Calculated properties

At the HSEsol level, Ca2V2O7 [P-1] (+2% biaxial strain in the (001) plane, other dimensions held) shows a calculated minimum direct band gap of 4.460 eV. In the lab, unstrained Ca2V2O7 (P-1) shows a band gap of 2.67 eV (powder, UV-visible absorption edge).

According to PET-MAD-S 1.6+D3(BJ) (machine-learned potential), rhombohedral H6O2ICl [R3m, No. 160] (-2% (0001) biaxial strain) has a lowest optical phonon frequency at Γ (imaginary shown as negative) of 68.11 1/cm.

At the DFT (PBEsol) level, tetragonal Zn2SnSiN4 [I-4, No. 82] (-1% (001) biaxial strain) (remark: without LO-TO splitting) shows an ω_max(Γ) of 785 1/cm.

At the r2SCAN meta-GGA level, cubic VPt3 [Pm-3m, No. 221] (+3% strain along [001], no Poisson relaxation) shows a lowest optical phonon frequency at Γ (imaginary shown as negative) of 97.17 1/cm.